With r2SCAN, we obtain for calcite-type AlBO3 [R-3c] a V/N of 7.9 A^3/atom. Measurements on it find a volume of 7.91 Å³/atom (diffraction).
Calculations on As6H2Si5 [No. 217] with r2SCAN yield a signed distance to the hull of all other phases (positive above) of 40 meV per atom.
Calculations on Ca2O7Ru2 [No. 4] with r2SCAN yield a max. atomic moment of 1.31 μ_B, a magnetisation μ0M of 0.00 T and an energetic preference for ferromagnetism over the lowest-lying alternative ordering of -109 meV per magnetic atom.
With r2SCAN's bands fitted to HSE06's (with spin-orbit coupling), we obtain for pyrite-type germanium(IV) oxide (temperature: 300, bands: hse06, carriers: electrons, doping: 19) a band-gap energy of the bands employed, from HSE06 with spin-orbit coupling (SOC) of 3.05 eV.
With r2SCAN, we obtain for CdSb2Zn [No. 29] (temperature: 300) a lattice thermal conductivity κL in the c direction at 300 K from the phonon BTE with the r2SCAN functional of 0.58 W/(m·K).
With r2SCAN, we obtain for Ru2Te2TiZr [No. 115] an E_f of -0.74 eV/atom.
With r2SCAN, we obtain for Lu2O5Zr [No. 36] an orientationally averaged coefficient of linear thermal expansion αL at 300 K from fully quasiharmonic r²SCAN calculations of 4.1 10⁻⁶/K, a fraction of the positive contribution to thermal expansion canceled by modes with negative Grüneisen parameters at 300 K (r2SCAN) of 19 %, a r²SCAN coefficient of thermal expansion along the direction of lowest expansion at 300 K of 2.8 10⁻⁶/K and a maximum directional CTE α_max (r2SCAN, 300 K) of 5.2 10⁻⁶/K.
Calculations on Ba2Sb4Si [No. 122] (temperature: 300) with derived from AMSET without the carriers' screening of phonons (r2SCAN's bands fitted to HSE06's, with spin-orbit coupling), and from the phonons' Boltzmann equation (r2SCAN) yield a peak dimensionless figure of merit for electron carriers at 300 K with the calculated phonon thermal conductivity κph of 0.41.
Calculations on GeSe2 [P42/nmc] with HSEsol yield a calculated band-gap energy of 1.07 eV. When GeSe2 (amorphous) is measured, the optical gap is 2.2 eV (optical absorption).
With isotropic Eliashberg theory in r2SCAN, we obtain for GaSnSr [No. 156] an isotropic Eliashberg Tc (r2SCAN) of 4.4 K.
Calculations on AsN3Zn2 [No. 36] (temperature: 300) with Boltzmann equation in PET-MAD, on a structure that the potential relaxed and DFT didn't yield an orientationally averaged κph at T = 300 K from the BTE with MLIP force constants of 40.88 W/(m·K), a phonon thermal conductivity in the direction of highest conductivity at 300 K from Boltzmann transport calculations with an ML potential of 42.37 W/(m·K), a Boltzmann-transport lattice thermal conductivity κl along the poorest-conducting direction at 300 K from a machine-learned force field of 39.72 W/(m·K), a ratio of κL along the most conductive direction to that along the least conductive at 300 K (Boltzmann transport, ML interatomic potential) of 1.07, an orientation-averaged phonon thermal conductivity at 300 K excluding phonon-isotope scattering (BTE with MLIP force constants) of 42.90 W/(m·K) and a phonon ⟨Γ/ω⟩ at 300 K (MLIP, BTE) of 0.92 %.
Calculations on LiInSe2 [Fd-3m] with r2SCAN yield a high-frequency dielectric constant ε∞ (r2SCAN) of 7.39.
Calculations on BaMg3Zn2(30-31) surface [No. 191] with r2SCAN yield an E_vac − EF of 3.08 eV.
Calculations on Cu2In2S4Ti [No. 132] with r2SCAN+rVV10 yield a rigidity modulus of 16 GPa and a modulus of elasticity of 42 GPa.
With r2SCAN, we obtain for BiRbSb [No. 12] an E_f of -0.38 eV/atom.
Calculations on Mg2TaN3 [Cmc21] with PBEsol yield a calculated direct gap Eg^dir of 3.10 eV and a calculated energy gap including spin-orbit interaction of 2.91 eV.